First-principles data

r2SCAN+rVV10 run on KGe₅As₅P₂ (C2/m) finished: total (electronic + ionic) dielectric constant = 12.8
hybrid DFT (HSE06) run on rubidium scandium double tungstate (P3̄m1) finished: total (electronic + ionic) dielectric constant = 7.3
r2SCAN+rVV10 run on Ba2P2Se6 (P21/c) finished: total (electronic + ionic) dielectric constant = 9.4
DFT (r2SCAN) run on CsLuTe₂ (R3̄m) finished: total (electronic + ionic) dielectric constant = 11.7
DFT (r2SCAN) run on ferroelectric LiTaO3 (R3c) finished: total (electronic + ionic) dielectric constant = 37.4 [measured: static permittivity = 47 (298 K)]
r2SCAN+rVV10 run on Li₃Ge₂Cl₇ (P1̄) finished: total (electronic + ionic) dielectric constant = 33.8
r2SCAN+rVV10 run on KNa₂AgBr₄ (P4/mmm) finished: total (electronic + ionic) dielectric constant = 15.1
DFT (r2SCAN) run on K2BaTa2O7 (I4/mmm) finished: total (electronic + ionic) dielectric constant = 40.0
r2SCAN+rVV10 run on sodium iodide (F4̄3m) finished: total (electronic + ionic) dielectric constant = 3.9 [measured: NaI (Fm-3m): static permittivity = 7.28 (293 K)]
DFT (r2SCAN) run on aluminogermanate sodalite Na₄Al₃Ge₃O₁₂I finished: total (electronic + ionic) dielectric constant = 5.4
r2SCAN+rVV10 run on LiNO3 (R-3c) finished: total (electronic + ionic) dielectric constant = 6.4
r2SCAN+rVV10 run on B3 lithium chloride finished: total (electronic + ionic) dielectric constant = 4.3 [measured: LiCl (Fm-3m): static permittivity = 11.95 (tabulated)]
DFT (r2SCAN) run on scandium chromate (Pbcn) finished: total (electronic + ionic) dielectric constant = 11.3
DFT (r2SCAN) run on digallium tritelluride (Cc) finished: total (electronic + ionic) dielectric constant = 13.0
DFT (r2SCAN) run on Li₄Ca₃Si₂N₆ (C2/m) finished: total (electronic + ionic) dielectric constant = 18.4
r2SCAN+rVV10 run on ReTeS (F-43m) finished: total (electronic + ionic) dielectric constant = 16.2
r2SCAN+rVV10 run on HgPO₂F₂ (P1̄) finished: total (electronic + ionic) dielectric constant = 5.5
DFT (r2SCAN) run on CaLuReO₆ (P2) finished: total (electronic + ionic) dielectric constant = 12.5
r2SCAN+rVV10 run on potassium tetrabromoaluminate (I4₁/a) finished: total (electronic + ionic) dielectric constant = 5.8
r2SCAN+rVV10 run on K2SiP2 (Ibam) finished: total (electronic + ionic) dielectric constant = 8.8
DFT (r2SCAN) run on tantalum oxyphosphate (P4₁) finished: total (electronic + ionic) dielectric constant = 22.8
DFT (r2SCAN) run on NaAlP₂S₆ (Fdd2) finished: total (electronic + ionic) dielectric constant = 7.0
DFT (r2SCAN) run on KBaTiTaO₆ (R3m) finished: total (electronic + ionic) dielectric constant = 71.8
r2SCAN+rVV10 run on Ba4Sb2O (I4mm) finished: total (electronic + ionic) dielectric constant = 22.0